Computed values

* tin (#71): PBE computed energy gap 0.00 eV [measured: Sn (α (gray tin), Fd-3m): band gap 0.0 eV (zero-gap)]
* HfZrN2F2 (P-4m2), +2% uniaxial strain along [110]: GW (G₀W₀@PBE) computed energy gap 4.62 eV
* Au2Cd3Ni3 (#47), under biaxial strain of +0.8% in the (001) plane: PET-OMAD-S (machine-learned potential) frequency of the lowest Γ-point optical mode (negative values denote imaginary frequencies) 61.40 cm^-1
* chromium diantimonide (#34): optB86b-vdW DOS within ~0.4 eV of E_F 0.362 states/eV per atom, highest spin moment of any atom 2.433 μ_B [measured: CrSb2 (marcasite, Pnnm): ordered moment 1.94 μB (for Cr, neutron diffraction)]
* CsCl-type CoFe, -3% axial strain in the [110] direction: PBEsol DOS within ~0.2 eV of E_F 0.740 states/eV per atom, average v_F 3.383 10⁵ m/s, near-E_F spin polarization -63.19 %, highest spin moment of any atom 2.688 μ_B, elastic strain energy 8.627 meV/atom, uniaxial stress (+ tensile, − compressive) -7.616 GPa [measured: unstrained CoFe (CuZn type, Pm-3m): ordered moment 3 μB (for Fe, ordered state)]
* Au2BiO4Sc (#164), under biaxial strain of +1.5% in the (0001) plane: AM05 V/N 16.2 Å³/atom
* FeTaSe4, sheet, +1.2% uniaxial strain along a shortest lattice vector: PBE E_vac − E_F 4.77 eV
* MgO2Zn (#26): MACE-MPA-0 (machine-learned potential) ΔE vs. P3m1 order -4.602 meV/atom
* Ni3Si5As (P3m1): r²SCAN computed energy gap 0.00 eV
* AsFe2Sb (#38): PET-OMat-S (machine-learned potential) (remark: without LO-TO splitting) ω_max(Γ) 271 cm^-1
* CrF6K2Mg (#139), 2.5 GPa: PBE0 net spin moment 0.40 μB/atom
* Cu2ZnSnO4 (P-3m1): MACE-MPA-0 (machine-learned potential) V/N 13.7 Å³/atom
* collapsed tetragonal Ca122: AM05 DOS within ~0.2 eV of E_F 0.511 states/eV per atom
* SSeZn2 (#156), +1.6% biaxial strain parallel to (0001), zero out-of-plane strain: LAK m_h* (harmonic average over directions) 0.449 m0
* sodium octafluoroprotactinate(V) (#139), +1.2% axial strain in the [001] direction: r²SCAN static ε_r 6.2
* Al2As3Ga4N3 (#156), -3% biaxial strain parallel to (0001), zero out-of-plane strain: PBEsol computed energy gap 0.00 eV
* AlAs2In3P2 (#8): PBEsol m_e* 0.05 m0
* realgar (arsenic monosulfide) (#14), shear strain of +3.6% between the [010] and [001] directions: PBE0@PBE computed energy gap 2.89 eV [measured: unstrained AsS (realgar, P21/c): optical gap 2.4 eV (photoconductivity)]
* Na3PS2Se2 (#9), P1-ordered: PBEsol density 2.993 g/cm^3, mean nearest-neighbor separation 2.389 Å
* ReTe4W (#187): LDA DOS within ~0.2 eV of E_F 0.591 states/eV per atom
* GaAl2As2Sb (P3m1): PBE formation energy from the elements -0.31 eV per atom
* iron (#225): PBEsol (remark: doubtful) V/N 9.8 Å³/atom [measured: Fe (Im-3m): volume 11.78 Å³/atom (298 K, diffraction)]
* NbRh6Ge6 (P6/mmm): MACE-MPA-0 (machine-learned potential) formation energy from the elements -0.39 eV per atom
* Tl3AsSe3 (R3m), at 2 GPa: r²SCAN T_m 733.1 K [measured: Tl3AsSe3 (R3m) at ambient pressure: melting point 584 K (thermal analysis and quenching in sealed silica tubes)]